Calculated properties

KNO2 (space group P21/c), (010) surface, 14.3 Å film by r2SCAN → theoretical smallest direct gap 2.753 eV
In2SnSe (space group I-42d), (110) surface, 9.0 Å film by HSE06 → theoretical smallest direct gap 1.105 eV
InTiF5 (space group Imm2) by HSE06 → theoretical smallest direct gap 2.973 eV, hole mass (harmonic mean over directions) 0.910 m_e
FrAuSe (space group Cmcm), (100) facet, 14.6-Å-thick slab by TASK → theoretical smallest direct gap 2.925 eV
BaBiBO4 (space group C2/m), (001) surface, 12.8 Å film by HSE03 → theoretical smallest direct gap 4.467 eV
Cu2HgIn2S5 (space group Cm) by HSE06 → theoretical smallest direct gap 0.757 eV, hole mass (harmonic mean over directions) 0.387 m_e
CsLaTe2 (space group R-3m), (11-20) facet, 9.4-Å-thick slab by HSEsol → theoretical smallest direct gap 2.368 eV
CsKNa2Te2 (space group P-3m1), (10-10) facet, 13.9-Å-thick slab by HSE12 → theoretical smallest direct gap 2.209 eV
NaLiZnSe2 (space group C2/m) by optB88-vdW → theoretical smallest direct gap 1.684 eV
strontium lanthanum gallate (SrLaGaO4) (space group I4mm), (100) facet, 5.8-Å-thick slab by HSE06 → theoretical smallest direct gap 3.594 eV
In4PAs2Sb (space group I-42m) by HSE06 → theoretical smallest direct gap 0.475 eV, hole mass (harmonic mean over directions) 0.080 m_e
Cd4ZnS5 (space group Imm2), (010) surface, 10.2 Å film by HSE06 → theoretical smallest direct gap 2.694 eV
Ti6In2O (space group Fm-3m) by LDA (remark: doubtful: the gap is so narrow that the bands may be crossed or inverted) → theoretical smallest direct gap 0.150 eV
MgCdSTe (space group R3m), (11-20) facet, 6.5-Å-thick slab by HISS+SOC → theoretical smallest direct gap 2.831 eV
YTaN2O (space group Pnma), (100) facet, 11.4-Å-thick slab by HSE06 → theoretical smallest direct gap 3.231 eV [measured: bulk YTaN2O (alloy, Pnma): band gap 2.1 eV (diffuse reflectance)]
potassium bisulfide (KHS) (space group R3m), (11-20) facet, 4.9-Å-thick slab by HSE06 → theoretical smallest direct gap 4.185 eV
ordered Mg0.25Zn0.75O (space group C2/m) by HSEsol → theoretical smallest direct gap 2.995 eV [measured: Mg0.25Zn0.75O (alloy, P63mc): band gap 3.83 eV (film, optical absorption)]
Cd3S2Te (space group P6_3mc), (10-10) facet, 7.4-Å-thick slab by r2SCAN-L → theoretical smallest direct gap 1.186 eV
BeZnSe2 (space group Pmc2_1), (010) facet, 6.6-Å-thick slab by HSE06 → theoretical smallest direct gap 3.514 eV
Cd3Hg2SeTe4 (space group Imm2) by HSE06 → theoretical smallest direct gap 0.739 eV
O3-nickel(IV) oxide, two-dimensional structure, 4 layers thick by HSE06+D3 → theoretical smallest direct gap 2.904 eV
Sr2CuO2Br (space group R-3m) by r2SCAN → theoretical smallest direct gap 2.877 eV
BaAgAsTe3 (space group P2_1/m), (110) facet, 7.8-Å-thick slab by rev-vdW-DF2 → theoretical smallest direct gap 0.846 eV
KInS (space group Cmcm), (001) facet, 6.0-Å-thick slab by r2SCAN → theoretical smallest direct gap 1.926 eV
GaBP2 (space group P3m1), (11-20) facet, 7.0-Å-thick slab by PBEsol → theoretical smallest direct gap 1.214 eV
Mg2Zn3Se5 (space group I-4m2), (100) surface, 6.1 Å film by HSE06 → theoretical smallest direct gap 2.854 eV
InGa5Se5S (space group Cm), two-dimensional structure, 2 layers thick by HISS → theoretical smallest direct gap 2.776 eV, hole mass (harmonic mean over directions) 4.276 m_e
Ba2SnBi2 (space group Cmc2_1), (100) facet, 7.0-Å-thick slab by HISS → theoretical smallest direct gap 0.365 eV
LaBrI2 (space group P2_1/m), (001) facet, 22.5-Å-thick slab by r2SCAN → theoretical smallest direct gap 2.802 eV
Cu2CrS4 (space group I-42m) by HSE06 → theoretical smallest direct gap 1.421 eV, hole mass (harmonic mean over directions) 0.678 m_e
scandium sesquitelluride (Sc2Te3) (space group Fddd), (001) facet, 6.1-Å-thick slab by HSE06 → theoretical smallest direct gap 1.436 eV
Zn3S2Te (space group Imm2), (100) facet, 9.9-Å-thick slab by r2SCAN+SOC → theoretical smallest direct gap 2.580 eV